Calculated properties

rock-salt TiC (space group Fm-3m) by PBE → V/N 10.2 Å³/atom [observed: volume 10.13 Å³/atom (diffraction)]
ordered Sn0.25Si0.75O2 (space group P3), (0001) in-plane biaxial strain of -3% by PET-OMAD-S (machine-learned potential) → V/N 16.7 Å³/atom
HgBi2TiO6 (space group P4mm), under 6 GPa by PBE+D3(BJ) → V/N 14.2 Å³/atom
HfZr2O6 (space group Immm), at 5 GPa by MACE-MPA-0 (machine-learned potential) → V/N 11.0 Å³/atom
Ga4TeSeS2 (space group Ama2) by MACE-MPA-0 (machine-learned potential) → V/N 24.6 Å³/atom
ZrW2TiSi4 (space group Pmm2), (100) in-plane biaxial strain of +0.5% by SevenNet-0 (machine-learned potential) → V/N 15.8 Å³/atom
CoBiTe (space group P2/m), -1.2% uniaxial strain along [100] by PET-MAD-S 1.6 (machine-learned potential) → V/N 22.2 Å³/atom
Tl2PbSnF6 (space group P4/mmm) by SevenNet-0 (machine-learned potential) → V/N 21.8 Å³/atom